Calculated properties

α-germanium monotelluride (R3m), cadmium-on-germanium substitution, sublattice concentration 1/16 / hybrid DFT (HSE06) / calculated widest gap near the Fermi level: 0.544 eV / calculated gap between filled and empty levels: 0.544 eV; vs measured: undoped GeTe (distorted rock salt, R3m): band gap = 0.6 eV
magnesium tantalate (P4_2/mnm), bismuth-on-magnesium substitution, sublattice concentration 1/4 / hybrid DFT (HSE06) / calculated widest gap near the Fermi level: 3.056 eV / calculated gap between filled and empty levels: 0.000 eV; vs measured: undoped MgTa2O6 (P42/mnm): band gap = 4.28 eV (absorption edge in optical transmission)
Ge2O7SnZn (C2), neutral zinc-on-germanium antisite, 33 atoms/cell / DD-r²SCANH / calculated widest gap near the Fermi level: 3.643 eV / calculated gap between filled and empty levels: 3.643 eV / net spin moment of the cell: 2 μB / largest spin moment on one atom: 0.860 μB
Sr6SeTe5 (C2/m), Bi substituting for Te (site 1 of 3), 1 in 15 / hybrid DFT (HSE06) / calculated widest gap near the Fermi level: 1.069 eV / calculated gap between filled and empty levels: 0.676 eV / net spin moment of the cell: 1 μB / largest spin moment on one atom: 0.524 μB
α-mercuric sulfide, tellurium-on-mercury substitution, sublattice concentration 1/12 / HSE06+D3(BJ) / calculated widest gap near the Fermi level: 1.335 eV / calculated gap between filled and empty levels: 1.335 eV; vs measured: undoped HgS (hexagonal, P3121): band gap = 2.0 eV (300 K)
Pb6S2Se3Te (Pm), germanium-on-lead substitution (site 5 of 6), sublattice concentration 1/12 / hybrid DFT (HSE06) / calculated widest gap near the Fermi level: 1.008 eV / calculated gap between filled and empty levels: 1.008 eV
NiO4Ta (I4_1md) / DFT (r2SCAN) / calculated widest gap near the Fermi level: 0.853 eV / calculated gap between filled and empty levels: 0.853 eV
scandium aluminate perovskite, tantalum-on-aluminum substitution, with 12.5% tantalum / sX-LDA / calculated widest gap near the Fermi level: 4.124 eV / calculated gap between filled and empty levels: 1.513 eV / net spin moment of the cell: 2 μB / largest spin moment on one atom: 1.210 μB
CrVO4-type aluminum orthophosphate, tin-on-phosphorus substitution, sublattice concentration 1/8 / hybrid DFT (HSE06) / calculated widest gap near the Fermi level: 4.841 eV / calculated gap between filled and empty levels: 0.321 eV / net spin moment of the cell: 1 μB / largest spin moment on one atom: 0.369 μB; vs measured: undoped AlPO4 (phase not stated): optical gap = 8.1 eV
InLiNiZr (F-43m) / DFT (r2SCAN) / calculated widest gap near the Fermi level: 0.756 eV / calculated gap between filled and empty levels: 0.756 eV
wurtzite GaAs (P63mc), Au substituting for Ga, 1 in 18 / hybrid DFT (HSE06) / calculated widest gap near the Fermi level: 0.841 eV / calculated gap between filled and empty levels: 0.000 eV; vs measured: undoped GaAs (F-43m): band gap = 1.4 eV (300 K)
S3SeTaTl3 (R3m), mercury-on-thallium substitution, sublattice concentration 1/12 / hybrid DFT (HSE06) / calculated widest gap near the Fermi level: 1.177 eV / calculated gap between filled and empty levels: 0.779 eV / net spin moment of the cell: 1 μB / largest spin moment on one atom: 0.299 μB
Ba2GaNbO6 (P4/mmm) / DSH / calculated widest gap near the Fermi level: 2.907 eV / calculated gap between filled and empty levels: 2.907 eV
MgCdZn2Se4 (Cm) / GW (G₀W₀@r²SCAN) / calculated widest gap near the Fermi level: 2.425 eV / calculated gap between filled and empty levels: 2.425 eV
BrClRbTl (P4/mmm), neutral bromine self-interstitial, 32 atoms/cell / hybrid DFT (HSE06) / calculated widest gap near the Fermi level: 3.025 eV / calculated gap between filled and empty levels: 0.000 eV
AlAs2In3P2 (Amm2), mercury-on-indium substitution (site 1 of 2), with 8.33% mercury / DFT-LDA / calculated widest gap near the Fermi level: 0.350 eV / calculated gap between filled and empty levels: 0.000 eV
Br3Cs5I2 (C2/m) / HISS / calculated widest gap near the Fermi level: 5.317 eV / calculated gap between filled and empty levels: 5.317 eV
TaVO5 (Pnma) / DD-r²SCANH / calculated widest gap near the Fermi level: 4.137 eV / calculated gap between filled and empty levels: 4.137 eV
Ge6Si5Sn (P2), neutral tin-on-germanium antisite (next to 4 Si), 24 atoms/cell / evGW0@r²SCAN / calculated widest gap near the Fermi level: 0.637 eV / calculated gap between filled and empty levels: 0.637 eV
Ca3HfZr2N6 (C2/m), S substituting for N (next to 3 Ca, 2 Hf and 1 Zr), 1 in 18 / hybrid DFT (HSE06) / calculated widest gap near the Fermi level: 1.420 eV / calculated gap between filled and empty levels: 0.000 eV
Mo2SSe2Te, atomically thin sheet / TASK / calculated widest gap near the Fermi level: 1.485 eV / calculated gap between filled and empty levels: 1.485 eV
Cd2Mg2S3Se (P3m1) / HISS / calculated widest gap near the Fermi level: 2.768 eV / calculated gap between filled and empty levels: 2.768 eV
LiAuP2 (C2/m), Sb substituting for P, 3.12% Sb / DFT (r2SCAN) / calculated widest gap near the Fermi level: 0.394 eV / calculated gap between filled and empty levels: 0.394 eV
AgCd2GaTe4 (I-42m), aluminum-on-gallium substitution, sublattice concentration 1/4 / hybrid DFT (HSE06) / calculated widest gap near the Fermi level: 1.431 eV / calculated gap between filled and empty levels: 1.431 eV